Computed values

Compound, Symmetry, System, Method, Remark, Result, measured
BiSbO4, Cmmm, +1.6% uniaxial strain along [001], HSE06@PBE, -, theoretical VBM–CBM gap 1.72 eV, -
MgCdSSe, R3m, -, HSE06@PBE, -, theoretical VBM–CBM gap 1.56 eV, -
TiTaSi4, F222, -, PBE+SOC, doubtful: it includes the strain energy of another functional's geometry, formation energy per atom -0.50 eV atom⁻¹, -
In₂Cu, "P4/mmm, no. 123", under 20 GPa, GGA-PBEsol, -, theoretical VBM–CBM gap 0.00 eV, -
2H-SiGe, -, -, PW91, doubtful: it includes the strain energy of another functional's geometry, relative energy vs. the P3̄m1 polymorph 9.97 meV atom⁻¹, -
Hf₃Si₃N₈, "R3, no. 146", +1.5% axial strain along [11̄00] at fixed cross-section, GGA-PBEsol, -, "strain energy Es 1.730 meV atom⁻¹; uniaxial stress (+ tensile, − compressive) 3.308 GPa", -
TaNb₅N₆, "P6̄m2, no. 187", -, optB88-vdW, -, average DOS within approximately ±0.4 eV of the Fermi level 0.145 states/eV per atom, -
Cd₂Zn₃S₃Se₂, "R3m, no. 160", +3% axial strain along [0001] at fixed cross-section, GGA-PBEsol, -, "strain energy Es 7.031 meV atom⁻¹; uniaxial stress (+ tensile, − compressive) 3.521 GPa", -
Pd3Fe, C2/m, on the lattice of Ni3Fe, GGA-PBE, -, average DOS within approximately ±0.2 eV of the Fermi level 0.932 states/eV per atom; mean Fermi velocity ⟨vF⟩ 3.596 10⁵ m/s; DOS spin polarization near EF -21.30 %; largest local spin magnetic moment μ_spin 2.717 μ_B, "unstrained Pd3Fe (Cu3Au type, Pm-3m): ordered moment 2.86 μB (for Fe)"
anatase-type ZrO₂, -, -, WC, -, theoretical VBM–CBM gap 3.81 eV, ZrO2 (phase not stated): band gap 5.8 eV (indirect)
TaNiGe₂, "I4/mmm, no. 139", -, GGA-PBEsol, -, crystallographic density Dx 10.97 g/cm³; avg. NN distance rNN 2.651 Å; unit-cell parameter a 3.749 Å; c 8.286 Å; ⟨d⟩ from the Ge site to its 12 NNs 2.746 Å, -
YScGaN₃, "P3m1, no. 156", -, GGA-PBE, -, V/N 12.0 Å³/atom, -
AlPb2NbO6, Pmm2, -, r²SCAN, -, crystallographic density Dx 8.504 g/cm³; avg. NN distance rNN 2.032 Å; unit-cell parameter a 3.933 Å; b lattice parameter 7.817 Å; c 4.003 Å; ⟨d⟩ from the Al site to its 6 NNs 1.966 Å, -
half-Heusler HfNiSi, -, -, PW91, -, theoretical VBM–CBM gap 0.71 eV, -
CsLiTa2O6, Pmm2, -, SevenNet-0+D3(BJ) (machine-learned potential), doubtful: it relaxed to a cell whose proportions differ from the given one's by over 8%, Voigt–Reuss–Hill shear modulus 23.15 GPa; Young's modulus (Voigt–Reuss–Hill average) 55.92 GPa; VRH Poisson's ratio 0.208; isotropic aggregate VP 3.219 km/s; aggregate shear-wave velocity VS 1.955 km/s; ΘD (elastic) 253.2 K, -
CdZnTe₂, "P3m1, no. 156", +1.5% isotropic strain within the (0001) plane, PBEsol+D3, -, hole conductivity effective mass (directional harmonic mean) 0.220 m0; strain energy Es 3.688 meV atom⁻¹; avg. in-plane stress (+ = tension) 1.273 GPa, -
AlGaP2, P-4m2, -, GGA-PBE, -, V/N 20.9 Å³/atom, -
WMoS₄, "Pmn2₁, no. 31", -, HSE, -, theoretical VBM–CBM gap 0.00 eV, "WMoS4 (alloy, P63/mmc): band gap 1.4 eV (photoluminescence at ambient conditions)"
In₃Ga₂Al₂P₇, "R3m, no. 160", -1.2% isotropic strain within the (101̄0) plane, DFT-LDA, -, electron band mass 0.14 m0, -
LiBaAs, P-6m2, -2.4% biaxial strain in the (0001) plane, HSE, -, theoretical Eg (direct) 1.206 eV, -
Sr₂TiSnO₆, "I4/m, no. 87", -, DFT-LDA, -, formation energy per atom -3.12 eV atom⁻¹, -
TiSnTe₄, "P3m1, no. 156", -, rVV10, -, theoretical VBM–CBM gap 0.00 eV, -
LiAg₂, "P2/m, no. 10", uniaxially strained by +1.5% along [010], DFT-LDA, -, unit-cell parameter a 4.635 Å; b lattice parameter 2.900 Å; c 6.795 Å; crystallographic density Dx 8.219 g/cm³; avg. NN distance rNN 2.654 Å; minimum first-shell coordination distance d_min of Li 2.626 Å, -
CoAu₄, "P1̄, no. 2", -, revPBE, -, net magnetization 0.00 μB/atom, -